DFT results

PBEsol predicts that a Sb substitutional on Co in L21 FeCo2Si (1 out of 16) (remark: doubtful) has a total spin magnetic moment of the cell of 39.14 μ_B.
r2SCAN+SOC gives Mo4Zr4SiGe3 (No. 6) (remark: doubtful: it includes the strain energy of another functional's geometry) a formation energy from the elements of -0.68 eV/atom.
LDA gives a thin film exposing the (0001) face of Co3Ti (≈8-Å-thick layer) an electronic DOS in a window of about ±0.2 eV centered on the Fermi energy of 1.333 states/eV per atom, a spin polarization near EF of -31.55 % and a maximum atom-resolved spin moment of 1.235 μ_B.
r2SCAN-L predicts that a neutral Al antisite on the Sb site in AlFr2Sb2 (No. 15) (supercell of 30 atoms) has an electronic DOS in a window of about ±0.4 eV centered on the Fermi energy of 0.569 states/eV per atom.
r2SCAN predicts that Bi2AcLi2Rb (No. 164) has a formation energy from the elements of -0.86 eV/atom.
r2SCAN predicts that a (0 1 0) slab of Ir2LaSrGe4 (No. 38) (film thickness 11.0 Å) has an electronic DOS in a window of about ±0.2 eV centered on the Fermi energy of 0.563 states/eV per atom.
r2SCAN+SOC gives a neutral In vacancy in InTi2N (No. 160) (supercell of 28 atoms) an electronic DOS in a window of about ±0.4 eV centered on the Fermi energy of 0.600 states/eV per atom.
LDA predicts that Ge2Mg2S3Te (No. 8) (remark: doubtful: it includes the strain energy of another functional's geometry) has a formation energy from the elements of -0.77 eV/atom.
MACE-MPA-0 (machine-learned potential) predicts that a (1 0 0) slab of AlAg2BSe4 (No. 82) (film thickness 14.4 Å) has a γ_surf of 0.54 J/m2.
HSE12s predicts that the (010) surface of Ge3Si (Pmm2) (13.0 Å film, hydrogen-capped) has an electron affinity of 3.54 eV.
PBEsol predicts that a (11-20) slab of BiSnCs (No. 186) (film thickness 9.2 Å) has an electron affinity of 3.02 eV.
PET-OMAD-S (machine-learned potential) predicts that AlInBP3 (No. 156) has an incompressibility of 85 GPa.
PET-OMat-S (machine-learned potential) predicts that Nb5Ta4Hf (No. 123) has an atomic volume of 18.6 Å³ per atom.
PBEsol predicts that a neutral In vacancy (site 2 of 2) in Al3GaIn2Sb6 (No. 156) (supercell of 36 atoms) (remark: doubtful: the moment doesn't fit the electron count, so bands are partly filled on this k-mesh) has a total spin magnetic moment of the cell of 0.729 μ_B and a maximum atom-resolved spin moment of 0.070 μ_B.
r2SCAN gives Pt9ZnIn2 (P4/mmm) an a-axis length of 3.979 angstrom and a unit-cell edge length c of 11.91 angstrom.
In the lab, PdSe2 (Pbca) shows a volume of 21.20 Å³/atom (diffraction). rVV10 predicts that 1T-PdSe2 (P-3m1) has an atomic volume of 21.0 Å³ per atom.
PBEsol gives a (11-20) slab of MgCa2O3 (No. 164) (film thickness 8.1 Å) a computed E_gap of 2.26 eV.
optB88-vdW predicts that a thin film exposing the (0001) face of RhIr2Mg6 (roughly 8 angstroms thick, using the ordered phase's crystallographic axes, outermost magnesium atoms replaced by silver) has an electronic DOS in a window of about ±0.2 eV centered on the Fermi energy of 0.557 states/eV per atom.
BLYP predicts that an Au substitutional on Zn (5-fold site) in Zn2PdCaGe (No. 5) (1 out of 10) (remark: doubtful: it includes the strain energy of another functional's geometry) has a substitution energy E_sub of -0.14 eV.
r2SCAN+SOC predicts that Pd2AuZn (P4/mmm) has an electronic DOS in a window of about ±0.4 eV centered on the Fermi energy of 0.260 states/eV per atom.
r2SCAN gives a (1 0 0) slab of IrNbSr (No. 129) (film thickness 11.3 Å) a mean distance to the closest neighbouring atom of 2.796 angstrom, a vertical distance between the film's topmost and bottommost nuclei of 9.545 angstrom and a shortest nearest-neighbor distance of 2.409 angstrom.
PBEsol gives a Br substitutional on Te (site 2 of 5) in Cd2Pb5Se2Te5 (No. 8) (1 out of 15) a substitution energy E_sub of -0.51 eV.
r2SCAN+rVV10 predicts that As substituting for Se in SrLaAgSeTe2 (Cmcm) (1 in 6) (remark: doubtful) has a total spin magnetic moment of the cell of 0.495 μ_B and a maximum atom-resolved spin moment of 0.124 μ_B.
HSE06 predicts that a F substitutional on O (site 1 of 5) in CoC14N2H18O5 (No. 6) (1 out of 5) (remark: doubtful) has a computed widest gap in the density of states around EF of 2.002 eV.
PBEsol gives MoPd12 (Im-3) a lowest zone-center optical phonon frequency (negative if imaginary) of 78.74 cm⁻¹.
r2SCAN+SOC predicts that an Al substitutional on Zn in ZnAuTi4C2 (No. 187) (1 out of 4) has an electronic DOS in a window of about ±0.4 eV centered on the Fermi energy of 0.611 states/eV per atom.
r2SCAN predicts that the (100) surface of ScRu4Sn6 (I-42m) (10.2 Å film) has a γ_surf of 1.64 J/m2.
As measured, undoped VLaO4 (monoclinic monazite, P21/c) has a band gap of 3.4 eV (powder, 300 K, diffuse reflectance). HSEsol predicts that an Au substitutional on vanadium in tetragonal VLaO4 (1 out of 6) has a computed widest gap in the density of states around EF of 1.536 eV, a computed gap between the highest occupied and lowest unoccupied levels of 1.536 eV, a total spin magnetic moment of the cell of 2 μ_B and a maximum atom-resolved spin moment of 0.399 μ_B.
HSE06 gives a (11-20) slab of SnAuBa (No. 187) (film thickness 12.2 Å) an electronic DOS in a window of about ±0.2 eV centered on the Fermi energy of 0.419 states/eV per atom.
PBEsol gives RuLa2Si (No. 160) a lowest zone-center optical phonon frequency (negative if imaginary) of 68.26 cm⁻¹.
HSE06 gives the (001) surface of LaCrS3 (Pnma) (6.5 Å film) a mean distance to the closest neighbouring atom of 2.514 angstrom, a vertical distance between the film's topmost and bottommost nuclei of 5.703 angstrom and a shortest nearest-neighbor distance of 2.426 angstrom.
r2SCAN gives a neutral O interstitial defect in Cu5Ni2Co (No. 6) (supercell of 32 atoms) a maximum atomic displacement in the host lattice of 0.177 angstrom.